First-principles data

Calculations on monoclinic VZrC (P2₁/m) with r2SCAN+SOC yield a density of states within about 0.2 eV of the Fermi energy of 0.787 states/eV per atom. With vdW-DF-cx+SOC, we obtain for rhombohedral GaIn₂B₆ (R3̄m) a density of states within about 0.2 eV of the Fermi energy of 0.279 states/eV per atom. Calculations on rhombohedral RuCdF₆ (R3̄) with r2SCAN meta-GGA (remark: doubtful: the run may have ended in a false, metastable or unconverged electronic or spin state) yield a density of states within about 0.2 eV of the Fermi energy of 0.620 states/eV per atom and a spin polarization P close to the Fermi level of -100 %. With vdW-DF3-opt2, we obtain for tetragonal VTiN (P4/nmm) a density of states within about 0.2 eV of the Fermi energy of 0.472 states/eV per atom. With HSE03, we obtain for TaTi3C4 (Pm-3m) a density of states within about 0.2 eV of the Fermi energy of 0.165 states/eV per atom. With r2SCAN meta-GGA, we obtain for tetragonal Mo₄W₅ (I4/mmm) ((100) in-plane biaxial strain of -3%) a density of states within about 0.2 eV of the Fermi energy of 0.483 states/eV per atom, a strain energy of 55.70 meV atom⁻¹ and an average of the two in-plane principal stresses (tension taken as positive) of -19.28 GPa. Calculations on Ba2InSn3 (Cm) with GGA-PBEsol yield a density of states within about 0.2 eV of the Fermi energy of 0.542 states/eV per atom, a modulus of rigidity (Hill average) of 15.50 GPa, an aggregate Young's modulus Y (VRH) of 40.57 GPa, a direction-averaged ωp of 2.887 eV, a ⟨ρλ⟩ (orientational average) of 27.15 10⁻¹⁶ Ω m² and an isotropic Poisson ratio (VRH) of 0.308. With vdW-DF2, we obtain for Re3Se4Te2 (P-3m1) a density of states within about 0.2 eV of the Fermi energy of 1.063 states/eV per atom. Calculations on CaAg4Sb2 (R-3m) with GGA-PBEsol yield a density of states within about 0.2 eV of the Fermi energy of 0.173 states/eV per atom, a modulus of rigidity (Hill average) of 16.66 GPa, an aggregate Young's modulus Y (VRH) of 46.05 GPa, an elastic stiffness coefficient c11 of 130.7 GPa, an elastic stiffness coefficient c12 of 61.47 GPa and an elastic stiffness coefficient c13 of 36.55 GPa. Calculations on tetragonal Fe₂CaSi₂ (I4/mmm) (uniaxially strained by -1% along [100]) with TPSS yield a density of states within about 0.2 eV of the Fermi energy of 0.707 states/eV per atom, a spin polarization P close to the Fermi level of -40.91 % and a largest local magnetic moment (spin contribution) of 1.642 Bohr magnetons. Calculations on Y2ZnPt3 (R-3m) (on the lattice of Y2ZnNi3) with r2SCAN meta-GGA yield a density of states within about 0.2 eV of the Fermi energy of 0.461 states/eV per atom. Calculations on hexagonal SnAu₄Y (P6/mmm) with HSE06 hybrid DFT (remark: doubtful: the k-mesh, or the interpolation on it, may be too coarse) yield a density of states within about 0.2 eV of the Fermi energy of 0.326 states/eV per atom. With LAK, we obtain for L12 Fe₃Ge ((001) in-plane biaxial strain of +1.6%) a density of states within about 0.2 eV of the Fermi energy of 0.350 states/eV per atom, an average Fermi velocity of 5.985 10⁵ m/s, a spin polarization P close to the Fermi level of -4.33 % and a largest local magnetic moment (spin contribution) of 2.827 Bohr magnetons. Experimentally, unstrained Fe3Ge (Pm-3m) has an ordered moment of 2.2 μB (for Fe, by magnetisation measurements). With r2SCAN+D3(BJ), we obtain for tetragonal NaPVO₄ (I4̄) (in the NaBVO₄ lattice) (remark: doubtful: the run may have ended in a false, metastable or unconverged electronic or spin state) a density of states within about 0.2 eV of the Fermi energy of 0.583 states/eV per atom and a spin polarization P close to the Fermi level of 100 %. With optPBE-vdW, we obtain for RuPt2Au (P4/mmm) a density of states within about 0.2 eV of the Fermi energy of 1.200 states/eV per atom and an average Fermi velocity of 3.217 10⁵ m/s. With LDA+SOC, we obtain for tetragonal Au₂CaBa (P4/mmm) a density of states within about 0.2 eV of the Fermi energy of 0.731 states/eV per atom. With DFT-LDA, we obtain for orthorhombic Mo₃B₄ (Immm) a density of states within about 0.2 eV of the Fermi energy of 0.443 states/eV per atom. With rSCAN, we obtain for CoN (F-43m) (at 6 GPa) a density of states within about 0.2 eV of the Fermi energy of 0.700 states/eV per atom and an average Fermi velocity of 5.092 10⁵ m/s. Calculations on orthorhombic AlZr₂HfC₄ (Pmmm) with LAK yield a density of states within about 0.2 eV of the Fermi energy of 0.392 states/eV per atom. With AM05, we obtain for hexagonal SnYCu (P6₃mc) a density of states within about 0.2 eV of the Fermi energy of 0.171 states/eV per atom. Calculations on rhombohedral WTi₄ (R3̄m) with r2SCAN+SOC yield a density of states within about 0.2 eV of the Fermi energy of 1.179 states/eV per atom. Calculations on antiperovskite AlTi₃C with HSE03 yield a density of states within about 0.2 eV of the Fermi energy of 0.473 states/eV per atom. With HSE06 hybrid DFT, we obtain for hexagonal CuCdLa₂Si₂ (P6̄m2) a density of states within about 0.2 eV of the Fermi energy of 0.562 states/eV per atom. Calculations on trigonal WVSe₃Te (P3m1) with rVV10 yield a density of states within about 0.2 eV of the Fermi energy of 0.179 states/eV per atom, a spin polarization P close to the Fermi level of -46.88 %, a modulus of rigidity (Hill average) of 25.70 GPa, an aggregate Young's modulus Y (VRH) of 64.74 GPa, an elastic stiffness coefficient c11 of 136.5 GPa and an elastic stiffness coefficient c12 of 39.10 GPa. Calculations on orthorhombic Zr₃MgN (Pmmm) with GGA-PBEsol yield a density of states within about 0.2 eV of the Fermi energy of 0.580 states/eV per atom. Calculations on rhombohedral PtCo (R3̄m) with r2SCAN meta-GGA yield a density of states within about 0.2 eV of the Fermi energy of 0.848 states/eV per atom, an average Fermi velocity of 4.234 10⁵ m/s, a spin polarization P close to the Fermi level of -57.60 % and a largest local magnetic moment (spin contribution) of 2.082 Bohr magnetons. Measurements on PtCo (P4/mmm) find an ordered moment of 1.7 μB (powder, for Co, neutron diffraction). Calculations on orthorhombic Sn₂Ge₄SiC (Fmm2) (uniaxially strained by +2.4% along [001], zero transverse strain) with vdW-DF2 yield a density of states within about 0.2 eV of the Fermi energy of 0.126 states/eV per atom, a strain energy of 3.450 meV atom⁻¹ and a uniaxial stress σ (positive in tension) of 1.893 GPa. Calculations on tetragonal InZn₃ (I4/mmm) with GGA-PBEsol yield a density of states within about 0.2 eV of the Fermi energy of 0.299 states/eV per atom. With HSE06 hybrid DFT, we obtain for tetragonal PtLuGe₃ (I4mm) (in the LaPtGe₃ lattice) a density of states within about 0.2 eV of the Fermi energy of 0.239 states/eV per atom. With HSE06 hybrid DFT, we obtain for orthorhombic Ru₅V (Cmmm) (in the VNi₅ lattice) a density of states within about 0.2 eV of the Fermi energy of 0.638 states/eV per atom. Calculations on InCuHgSiS4 (I-4) (on the lattice of AgCuHgSiS4) with r2SCAN meta-GGA yield a density of states within about 0.2 eV of the Fermi energy of 0.431 states/eV per atom. Calculations on cubic Ag₂LiGe (Fm3̄m) with GGA-PBEsol yield a density of states within about 0.2 eV of the Fermi energy of 0.243 states/eV per atom, an average Fermi velocity of 10.39 10⁵ m/s, a direction-averaged ωp of 6.635 eV and a ⟨ρλ⟩ (orientational average) of 11.68 10⁻¹⁶ Ω m².